Calculations on TiIrGe (P-6m2) (+1.5% uniaxial strain along [0001], other dimensions held) with rVV10 yield a density of states within about 0.2 eV of the Fermi level of 0.731 states/eV per atom and a mean Fermi velocity of 3.857 10⁵ m/s. With BEEF-vdW, we obtain for SnBeSeTe (P6₃mc, No. 186) a mean electron effective mass of 0.50 m_e. Calculations on AgPN2 (I-42d) with PBEsol yield a mean electron effective mass of 0.46 m_e. With SevenNet-0 (machine-learned potential), we obtain for MgSc₂SeS₂Te (P1, No. 1) a bulk modulus of 22 GPa. With PBEsol, we obtain for PdAlO2 (R-3m) a resistivity times mean free path, ρλ (in the basal plane) of 15.65 10⁻¹⁶ Ω m², a resistivity times mean free path, ρλ (along c) of 309.7 10⁻¹⁶ Ω m², a Poisson's ratio (Hill average) of 0.290, a longitudinal speed of sound in a polycrystal of 7.115 km/s, a transverse speed of sound in a polycrystal of 3.869 km/s and an elastic Debye temperature of 590.5 K. Calculations on Ga₂AlAs₃ (Cmc2₁, No. 36) with r2SCAN yield a calculated band gap of 1.5 eV. Calculations on ordered In₀.₂Al₀.₈P₀.₈As₀.₂ (R3m, No. 160) (uniaxial strain ε = -1% along [11̄00]) with PBEsol yield an energy relative to the unstrained cell of 0.754 meV/atom and a uniaxial stress, positive in tension of -1.101 GPa. With r2SCAN, we obtain for CdHgZnTe₃ (Imm2, No. 44) a formation energy of -0.4 eV/atom. With HISS, we obtain for Ti₂CSi MAX phase (biaxially strained by +0.5% in the (0001) plane) an energy relative to the unstrained cell of 0.798 meV/atom and a mean in-plane stress, positive in tension of 1.995 GPa. Calculations on MgZnAl (P6̄2m, No. 189) with PET-OMAD-S (machine-learned potential) yield a bulk modulus of 61 GPa. With r2SCAN, we obtain for TiAuCuZn (F4̄3m, No. 216) a volume of 15 Å³/atom. With PET-OMat-S (machine-learned potential), we obtain for ZrTi3N2 (Imma) (at 2 GPa) a lowest optical phonon at the zone centre (negative if imaginary) of -150.2 cm⁻¹. Calculations on TiNb₂Si₂C₅ (P3m1, No. 156) with r2SCAN (remark: without LO-TO splitting) yield a highest zone-center phonon frequency of 794 cm-1. Calculations on ordered Sr₀.₅Ca₁.₅Zn (P4mm, No. 99) with PBEsol yield a resistivity times mean free path, ρλ (in the basal plane) of 16.90 10⁻¹⁶ Ω m², a resistivity times mean free path, ρλ (along c) of 19.94 10⁻¹⁶ Ω m², a Poisson's ratio (Hill average) of 0.234, a longitudinal speed of sound in a polycrystal of 3.871 km/s, a transverse speed of sound in a polycrystal of 2.283 km/s and an elastic Debye temperature of 241.1 K. Calculations on MoSbAs (C2/m, No. 12) with PBEsol yield a volume of 19 Å³/atom. With PBEsol, we obtain for Sc₆Ga₂O (Fm3̄m, No. 225) (remark: without LO-TO splitting) a highest zone-center phonon frequency of 476 cm-1. Calculations on SrTiIrGa (F4̄3m, No. 216) with TM yield a calculated band gap of 0.5 eV. Calculations on Co₂Si (P6̄2m, No. 189) with rMS-RPBEl yield a density of states within about 0.2 eV of the Fermi level of 0.224 states/eV per atom, a spin polarisation near the Fermi level of 7.02 % and a largest spin moment on one atom of 1.311 μB. Experiment gives unstrained KTaO3 (Pm-3m) a smallest direct gap of 4.35 eV (single crystal, spectroscopic ellipsometry). Calculations on cubic KTaO₃ (+2% axial strain along [111] at fixed cross-section) with HSE06 yield a calculated smallest direct gap of 4.053 eV, an energy relative to the unstrained cell of 5.209 meV/atom and a uniaxial stress, positive in tension of 6.917 GPa. Calculations on SrTiV2O8 (P-3m1) with r2SCAN+D3(BJ) (remark: doubtful) yield a hole mass (harmonic mean over directions) of 2.067 m_e. Calculations on GaAl3BAs5 (R3m) with r2SCAN yield a volume of 21 Å³/atom. With r2SCAN, we obtain for ordered Mg₀.₅Hg₀.₅Se (I4̄2d, No. 122) (uniaxial strain ε = +1% along [001]) (remark: without LO-TO splitting) a highest zone-center phonon frequency of 289 cm-1. With PET-OMat-S (machine-learned potential), we obtain for MoAu6Al (P4/mmm) (remark: not the ground state) a volume of 18 Å³/atom. With HSE06, we obtain for NaGeO₆I (P312, No. 149) ((0001) plane strained biaxially by -3%, remaining dimensions unchanged) a lowest optical phonon at the zone centre (negative if imaginary) of 167.7 cm⁻¹.